Simulation summary

In experiments on Ag2BiO3 (Pc), a = 5.955, b = 6.31 Å (diffraction, on the paper's own axes). PBEsol gives monoclinic Ag2BiO3 (Pc, No. 7) an a-axis lattice constant of 6.041 Å, a unit-cell parameter b of 6.246 Å, a length of lattice vector c of 11.28 Å and a ∠(a, c) of the conventional cell of 122.3 degrees.